Computed values

rock-salt YAs [Fm-3m], (111) surface, ending in half a plane of Y over As; r²SCAN; surface energy γ 1.84 J/m2
NbSiP [P4/nmm], (100) surface, ending in half a plane of NbSiP over NbSiP; r²SCAN; surface energy γ 2.13 J/m2
La₃AgSiS₇ [P6₃], N on the S site, 6c site (0.12, 0.59, 0.77); DD-RSH-CAM; (+/-) thermodynamic transition level above the valence band edge 1.21 eV; (+/-) thermodynamic transition level below the conduction band edge 1.88 eV
Ga4SiO8 [C2/m], interstitial Ga; HSE06; (3+/+) thermodynamic transition level above the valence band edge 2.81 eV; (3+/+) thermodynamic transition level below the conduction band edge 1.78 eV
wurtzite-stannite Cu₂HgGeS₄(120) surface, top layer Ge, then CuS, from the bulk band edges; HSE06; electron affinity (EA) 4.66 eV
HZO [Pc], Sc–La complex (Sc_Hf–La_Hf), alloy in an ordered configuration; r²SCAN; metastable (-/2-) thermodynamic transition level above the valence band edge 0.45 eV
lithium orthothioborate [Pnma], missing S atom; HSE06 (remark: further charges may be stable); (2+/0) thermodynamic transition level above the valence band edge 1.74 eV; (2+/0) thermodynamic transition level below the conduction band edge 2.39 eV
Cu3SbS4 [Pmn21]; r²SCAN; atomic volume 19.4 Å³ per atom [observed: Cu3SbS4 (I-42m): volume 19.49 Å³/atom (diffraction)]
dysprosium niobate [I4₁/a], Cl on the O site; HSE06 (remark: 4f levels left out); (+/0) thermodynamic transition level above the valence band edge 3.97 eV; (+/0) thermodynamic transition level below the conduction band edge 1.49 eV; (0/-) thermodynamic transition level above the valence band edge 4.29 eV; (0/-) thermodynamic transition level below the conduction band edge 1.17 eV
SnTe₀.₇₃₃As₀.₂₆₇ [Fm3̄m], configurationally random alloy; r2SCAN+rVV10; enthalpy of formation -0.20 eV/atom
La₃CuGeS₇ [P6₃], Zr on the La site, defect formation energy minimized over growth conditions; r2SCAN with HSE06 band edges (remark: further charges may be stable); formation energy for EF in the middle of the band gap 0.99 eV
HgCdTe₂ [Pmn2₁], missing Te atom, Wyckoff position 2a at (0, 0.08, 0.37), chemical potentials most favourable to the defect; r2SCAN+rVV10 with HSE06 band edges (remark: further charges may be stable); defect formation energy at the valence band maximum (q = +2) 0.73 eV; defect formation energy at the valence band maximum (q = 0) 1.18 eV